DFT results

DFT-PBEsol predicts that Ti2Co2Ni2GaAl (P-4m2) has a lattice constant a of 4.088 Å, a lattice constant c of 5.792 Å, a density of 7.338 g/cm³, a mean distance to the nearest neighbour of 2.502 Å and a mean distance from Co to its 8 nearest neighbours of 2.505 Å.

HISS gives CoIn2 (I4/mcm) (remark: doubtful) a density of states within about 0.4 eV of the Fermi level of 0.417 states/eV per atom.

DFT (LDA) predicts that a sheet of Ni3GaTe2 has a density of states within about 0.2 eV of the Fermi level of 0.604 states/eV per atom.

In the lab, InAs (F-43m) shows a Poisson's ratio of 0.3, a Knoop hardness of 4.22 GPa, a longitudinal speed of sound of 4.28 km/s, a transverse speed of sound of 2.35 km/s and a Debye temperature of 248 K. GFN1-xTB (tight binding) predicts that wurtzite InAs has an elastic constant C44 of 11.29 GPa, a Poisson's ratio (Hill average) of 0.373, a Vickers hardness (empirical estimate) of 2.216 GPa, a longitudinal speed of sound in a polycrystal of 3.599 km/s, a transverse speed of sound in a polycrystal of 1.618 km/s and an elastic Debye temperature of 178.7 K.

DFT-PBEsol predicts that V2Pd (P4/nmm) (remark: doubtful: two programs disagree under PBEsol) has a refractive index at 589 nm of 3.548, an extinction coefficient at 589 nm of 4.339 and a refractive index at 193 nm of 0.951.

DFT-HSE06 predicts that cubic ZrCd6 (Fm-3m) has a calculated band gap of 0.00 eV.

DFT-r2SCAN gives orthorhombic Zr6Ga2CN (Amm2) (2 + 2 superlattice) a density of 6.766 g/cm³, a mean distance to the nearest neighbour of 2.399 Å, a lattice constant a of 17.89 Å, a lattice constant b of 3.410 Å, a lattice constant c of 11.47 Å and a mean distance from N to its 6 nearest neighbours of 2.283 Å.

DFT-r2SCAN gives cubic ZrTl6 (Fm-3m) a lattice constant a of 9.239 Å, a density of 11.10 g/cm³, a mean distance to the nearest neighbour of 3.267 Å and a mean distance from Tl to its 10 nearest neighbours of 3.267 Å.

DFT (LDA) gives orthorhombic W2CoIr (Pmma) (2 + 2 superlattice) (remark: doubtful: it includes the strain energy of another functional's geometry) a formation energy of -0.13 eV per atom.

r2SCAN+D3(BJ) predicts that rhombohedral ordered Zn0.5Cd0.5CN2 (R-3m) (1 + 1 superlattice) has a median energy of the optical transitions of 7.432 eV.

DFT-PBEsol gives orthorhombic ordered AgAl0.5Ga0.5S2 (P2221) (2 + 2 superlattice) an electron effective mass of 0.18 electron masses.

DFT-PBEsol gives tetragonal TiSeS (P-4m2) (2 + 2 superlattice) a reflectance at 589 nm of 37.57 %, a refractive index at 589 nm of 2.353, an extinction coefficient at 589 nm of 1.958, a refractive index at 193 nm of 1.054 and an extinction coefficient at 193 nm of 1.692.